Simulation summary

Within CHGNet 0.3.0 (machine-learned potential), the (100) surface of VO2(R) (film 11.3 angstroms in thickness) is found to have a surface energy per unit area of 0.5 J m-2. The (11-20) surface of Li2Pt (P6/mmm) (6.3 Å film) was studied in PBEsol, where its E_vac − EF equals 3.8 eV. Within r²SCAN, the tetragonal Zr2N (100) surface (P42/mnm) (film 10.7 angstroms in thickness) is found to have an E_vac − EF of 3.4 eV. A 2D sheet of rhombohedral ZrNCl (R-3m) (N = 2 layers) was studied in r²SCAN, where its hole effective mass (harmonic mean over directions) equals 1.375 m_e. orthorhombic ordered Hf0.25Ti0.75O2 (Immm) was studied in MACE-MPA-0+D3(BJ) (machine-learned potential) (remark: doubtful: the cell and its end members may not have kept one structure), where its TiO2–HfO2 mixing energy (P42/mnm endmembers as reference) equals 17.66 meV/atom. monoclinic Ta2NbVO10 (Pm) was studied in HSE06 (remark: doubtful: it includes the strain energy of another functional's geometry), where its TaNbO5–TaVO5 mixing energy (P2/m endmembers as reference) equals 0.964 meV/atom. the monoclinic HfO2 (100) surface (C2/m) (film 6.3 angstroms in thickness) was studied in r²SCAN, where its surface energy per unit area equals 1.9 J m-2. Within PBEsol, the monoclinic FeTi2S2Se2 (001) surface (C2/m) (film 10.5 angstroms in thickness) (remark: doubtful) is found to have a surface energy per unit area of 1.4 J m-2. Within r2SCANh, a neutral C vacancy (V_C) in trigonal ScInCS (P3m1) (periodic cell with 36 atoms) is found to have a calculated highest occupied to lowest unoccupied eigenvalue gap of 0.716 eV, a net μ_spin per cell of 2 μ_B and a largest on-site spin moment of 0.594 μ_B. Within PBEsol, a (100) slab of BaSi (thickness ≈ 8 Å, Sr substituted for the outermost Ba) is found to have a N(E) within ~0.2 eV of EF of 0.758 states/eV per atom. Within HSE06@PBE, a sheet of Ge2SeTe (Pmc21) (1 layer) is found to have a CBM depth below vacuum of 3.2 eV. orthorhombic ordered Ga0.6Al0.4Sb (Imm2) was studied in HSE06@PBE, where its calculated E_gap equals 1.1 eV. Experiment gives Ga0.6Al0.4Sb (alloy, F-43m) a band gap of 1.16 eV (300 K, cast ingot, p-type 8.6e17 to 2.8e18 cm-3, optical). Within PET-OMat-S (machine-learned potential), monoclinic MoCrSi2 (P21) is found to have a V/N of 13 Å³/atom. The (0001) surface of SiGe (P-6m2) (19.4 Å film, hydrogen-capped) was studied in HSE06@PBE, where its CBM depth below vacuum equals 3.4 eV. the tetragonal Mn2CoNi (110) surface (P4/mmm) (film 6.1 angstroms in thickness) was studied in PBEsol, where its magnetic moment equals 2.1 Bohr magnetons per atom. Within HSE03, a 2D sheet of MnPS3 is found to have a calculated widest band gap in the vicinity of the Fermi level of 1.733 eV, a calculated highest occupied to lowest unoccupied eigenvalue gap of 1.733 eV and a largest on-site spin moment of 4.493 μ_B. hexagonal SrAlGe (P-6m2) was studied in SevenNet-l3i5 (machine-learned potential), where its V/N equals 26 Å³/atom. In3AlGaP5 (Cm) was studied in PBE, where its hole effective mass (harmonic mean over directions) equals 0.418 m_e and its In3Al2P5–In3Ga2P5 mixing energy (Imm2 endmembers as reference) equals 0.621 meV/atom. Within HSE06@PBE, a (110) slab of KCl (thickness ≈ 9 Å, Na substituted for the outermost K) is found to have a CBM depth below vacuum of 1.9 eV. Within PBEsol, tetragonal ordered Sr0.5Ca2.5NbO4 (I4/mmm) is found to have a Ca3NbO4–Sr3NbO4 mixing energy (Pm-3m endmembers as reference) of 11.14 meV/atom. Li3LaCS (P3m1) was studied in r²SCAN, where its calculated E_gap equals 1.9 eV. cubic Ca3PI3 (I4132) was studied in PBEsol, where its cell parameter a equals 12.19 angstrom. Experimentally, it has a = 12.315 Å (diffraction). A sheet of Sn2ZnO3 (P21/m) (2 layers) was studied in HSE06@PBE, where its calculated E_gap equals 1.8 eV. the Si (111) surface (6.3 Å film with H-terminated surfaces) was studied in PW91, where its CBM depth below vacuum equals 3.6 eV. Within r²SCAN, a (110) slab of HgTe (thickness: approx. 7 Å) is found to have a CBM depth below vacuum of 4.2 eV. tetragonal Sr2Cu6P5 (I4/mmm) was studied in PET-OMAD-S (machine-learned potential), where its formation energy equals -0.5 eV atom⁻¹. In incorporated on the Al sublattice (In_Al) (next to 6 Al, 2 Cu and 4 W) in tetragonal W2CuAl5 (P4/mmm) (substituted fraction x = 1/20) was studied in r2SCAN+rVV10, where its N(E) within ~0.4 eV of EF equals 0.122 states/eV per atom. orthorhombic Ni2TaCo6Al3 (Pmm2) was studied in LDA, where its N(E) within ~0.4 eV of EF equals 0.874 states/eV per atom, its spin polarization near the Fermi level equals -23.49 % and its largest on-site spin moment equals 1.280 μ_B. Within PBE0@PBE, the orthorhombic ordered In0.4Al0.6As (100) surface (Imm2) (film 6.2 angstroms in thickness) is found to have a calculated E_gap of 1.6 eV. Within PBEsol, the trigonal TlAlPAs (11-20) surface (P3m1) (film 10.3 angstroms in thickness) is found to have a surface energy per unit area of 0.4 J m-2. A neutral Te vacancy (V_Te) in trigonal ordered ZrS1.5Te0.5 (P3m1) (24 atoms per supercell, pure elements as reference) was studied in optB88-vdW (remark: doubtful: it includes the strain energy of another functional's geometry), where its ΔEf equals 2.5 eV. Within LDA, a 2D sheet of orthorhombic ordered InBr0.5I0.5 (Amm2) (N = 2 layers) is found to have a CBM effective mass of 0.19 m_e.